Computed values

HSE06+D3 predicts that aluminium oxybromide (#59) has a volume of 16.0 Å³ per atom.

PBE0 gives barium squarate (#140) a volume of 14.1 Å³ per atom. When it is measured, the volume is 13.94 Å³/atom (diffraction).

PBEsol predicts that Ba$_{3}$Ho$_{4}$O$_{9}$ (#146) has a volume of 16.4 Å³ per atom. In the lab, it shows a volume of 16.86 Å³/atom (diffraction).

PBE gives CsAlGeO$_{4}$ (#159) a volume of 17.6 Å³ per atom.

r2SCAN predicts that FeAu(CN)$_{3}$ (#8) has a volume of 19.7 Å³ per atom.

r2SCAN gives MgNiPdIn (F-43m) a volume of 15.6 Å³ per atom.

r2SCAN+U+rVV10 predicts that Rb2CuFeCl6 (I4/mmm) has a volume of 23.9 Å³ per atom.

r2SCAN gives HgCdSb2 (P212121) a volume of 29.8 Å³ per atom.

r2SCAN predicts that NaSr$_{4}$B$_{3}$N$_{6}$ (#229) has a volume of 15.3 Å³ per atom. As measured, NaSr4B3N6 (Im-3m) has a volume of 15.48 Å³/atom (diffraction).

r2SCANh predicts that SrHgSbH (#156) has a volume of 23.9 Å³ per atom.

PBE predicts that Ti3Sb (I4/mcm) has a volume of 18.4 Å³ per atom. In the lab, Ti3Sb (Pm-3n) shows a volume of 17.76 Å³/atom (diffraction).

r2SCAN+U gives CrO (Pm-3m) a volume of 10.5 Å³ per atom.

r2SCAN gives Ba$_{4}$CuO$_{5}$ (#63) a volume of 19.4 Å³ per atom.

r2SCAN+U gives Na$_{3}$Mn$_{2}$O$_{5}$ (#2) a volume of 10.4 Å³ per atom.

r2SCAN+rVV10 predicts that Bi2Ge7Te10 (R-3m) has a volume of 28.4 Å³ per atom.

r2SCAN+rVV10 predicts that metatelluric acid (#7) has a volume of 9.5 Å³ per atom.

r2SCAN+rVV10 predicts that CsRuBrF$_{5}$ (#11) has a volume of 18.8 Å³ per atom.

r2SCAN predicts that trigonal Fe2UC2 (P-3m1) has a volume of 11.9 Å³ per atom.

r2SCANh gives Pb2MgTeO6 (R-3) a volume of 12.7 Å³ per atom. When Pb2MgTeO6 (Fm-3m) is measured, the volume is 12.72 Å³/atom (diffraction).

r2SCAN+rVV10 predicts that cubic Rb$_{3}$Bi (#225) has a volume of 44.1 Å³ per atom.

r2SCAN gives FeNiGe (Pnma) a volume of 12.4 Å³ per atom.

r2SCAN+rVV10 predicts that MnBr3 (P-1) has a volume of 27.3 Å³ per atom.

r2SCAN+D4 predicts that SbBO$_{3}$ (#4) has a volume of 13.9 Å³ per atom.

r2SCAN predicts that CsCuF$_{4}$ (#140) has a volume of 15.7 Å³ per atom.

r2SCAN+rVV10 gives yttrium pentaphosphide (#11) a volume of 20.2 Å³ per atom.

r2SCAN predicts that BaCdTl (P63/mmc) has a volume of 33.7 Å³ per atom.

PBE predicts that CeNi$_{6}$In$_{3}$ (#191) has a volume of 16.1 Å³ per atom.

r2SCAN+U gives KLiNi2O4 (C2/m) a volume of 10.0 Å³ per atom.

r2SCAN+U predicts that ZnMn$_{3}$O$_{4}$ (#215) has a volume of 12.9 Å³ per atom.

r2SCAN+rVV10 predicts that gold(III) oxide chloride (#148) has a volume of 19.0 Å³ per atom. Experiment gives it a volume of 18.98 Å³/atom (diffraction).

r2SCAN predicts that GdMgSn (#139) has a volume of 26.1 Å³ per atom.

HSEsol gives BaZn$_{2}$Sb$_{2}$ (#62) a volume of 26.9 Å³ per atom.